{"compound": "D022 TaAl3", "space_group": "I4/mmm", "method": "PBEsol", "bulk modulus K [GPa]": 139}
{"compound": "nickeline (NiAs)", "space_group": "P63/mmc", "system": "at 8 GPa", "method": "PBEsol", "bulk modulus K [GPa]": 191}
{"compound": "Ag2InAu", "space_group": "P4/mmm, #123", "method": "SevenNet-0 (machine-learned potential)", "bulk modulus K [GPa]": 90}
{"compound": "Ti2VC3", "space_group": "I4/mmm", "method": "PBEsol", "bulk modulus K [GPa]": 286}
{"compound": "ScInN2", "space_group": "P4/mmm, #123", "method": "PBE", "bulk modulus K [GPa]": 178}
{"compound": "Heusler ScPd2Al", "space_group": "Fm-3m", "method": "PET-OMAD-S (machine-learned potential)", "bulk modulus K [GPa]": 133}
{"compound": "RuCoAl2", "space_group": "P4/mmm", "method": "PBEsol", "bulk modulus K [GPa]": 204}
{"compound": "TiCuAl2", "space_group": "P4/mmm, #123", "method": "r2SCAN", "bulk modulus K [GPa]": 127}
{"compound": "HfTi2N3", "space_group": "P-3m1, #164", "method": "PBEsol", "bulk modulus K [GPa]": 285}
{"compound": "Cd2ZnTe3", "space_group": "I-4m2, #119", "method": "PBEsol", "bulk modulus K [GPa]": 44}
{"compound": "RuCuAl2", "space_group": "P4/mmm, #123", "method": "PBEsol", "bulk modulus K [GPa]": 171}
{"compound": "Be4Se3S", "space_group": "P-43m, #215", "method": "PBEsol", "bulk modulus K [GPa]": 83}
{"compound": "RuOs3Si4", "space_group": "Im-3m, #229", "method": "PET-OMAD-S (machine-learned potential)", "bulk modulus K [GPa]": 276}
{"compound": "AlB2-type LuB2", "space_group": "P6/mmm, #191", "method": "PET-OMAD-S (machine-learned potential)", "bulk modulus K [GPa]": 178}
{"compound": "rock-salt LuN", "method": "PET-OMAD-S (machine-learned potential)", "bulk modulus K [GPa]": 154}
{"compound": "K4H3I", "space_group": "Pm-3m, #221", "method": "AM05", "bulk modulus K [GPa]": 12}
{"compound": "AlB2-type TiB2", "system": "under 5 GPa pressure", "experimental value": "TiB2 (P6/mmm) at ambient pressure: bulk modulus = 237 GPa", "method": "PBEsol", "bulk modulus K [GPa]": 284}
{"compound": "SiC", "space_group": "P3m1", "system": "-0.75% biaxial strain in the (0001) plane", "experimental value": "unstrained SiC (3C, F-43m): bulk modulus = 227 GPa (Raman)", "method": "PBEsol", "bulk modulus K [GPa]": 217}
{"compound": "zinc-blende BeS", "experimental value": "bulk modulus = 105 GPa", "method": "PBEsol", "bulk modulus K [GPa]": 97}
{"compound": "MoSi2-type AlAu2", "method": "CHGNet 0.3.0 (machine-learned potential)", "remark": "doubtful: it relaxed to a cell whose proportions differ from the given one's by over 8%", "bulk modulus K [GPa]": 108}
{"compound": "B2NAs", "space_group": "P-4m2", "system": "-2% biaxial strain in the (001) plane", "method": "PBEsol", "bulk modulus K [GPa]": 232}
{"compound": "zinc-blende SnGe", "method": "PBEsol", "bulk modulus K [GPa]": 53}
{"compound": "AuCu I", "experimental value": "AuCu (alloy, Fm-3m): bulk modulus = 163 GPa ((C11+2C12)/3 from measured elastic constants)", "method": "PBEsol", "bulk modulus K [GPa]": 175}
{"compound": "β-cristobalite SiO2", "space_group": "I-42d, #122", "system": "under 4 GPa pressure", "experimental value": "SiO2 (amorphous, fused silica) at ambient pressure: bulk modulus = 36.9 GPa (Corning 7940)", "method": "PBEsol", "bulk modulus K [GPa]": 36}
{"compound": "alpha-Ti", "space_group": "P63/mmc, #194", "experimental value": "bulk modulus = 106.4 GPa (300 K, isothermal)", "method": "PBEsol", "bulk modulus K [GPa]": 119}
{"compound": "TiSnS4", "space_group": "I-4", "method": "PBEsol", "bulk modulus K [GPa]": 15}
{"compound": "hexagonal close-packed Y", "experimental value": "bulk modulus = 41.2 GPa (hexagonal)", "method": "PBEsol", "bulk modulus K [GPa]": 42}
{"compound": "BeZnSeTe", "space_group": "P3m1, #156", "method": "PET-MAD-S 1.6 (machine-learned potential)", "bulk modulus K [GPa]": 57}
{"compound": "GaAl2N3", "space_group": "I4/mmm", "system": "-1.5% biaxial strain in the (100) plane", "method": "PBEsol", "bulk modulus K [GPa]": 281}
{"compound": "Li4I3Cl", "space_group": "Pm-3m, #221", "method": "PET-OMAD-S (machine-learned potential)", "bulk modulus K [GPa]": 25}
{"compound": "K4ZnAsP", "space_group": "R3m, #160", "method": "PBE+D3", "bulk modulus K [GPa]": 18}
{"compound": "antifluorite Li2O", "experimental value": "bulk modulus = 82 GPa (300 K, from elastic constants by inelastic neutron scattering)", "method": "PET-OMAD-S (machine-learned potential)", "bulk modulus K [GPa]": 79}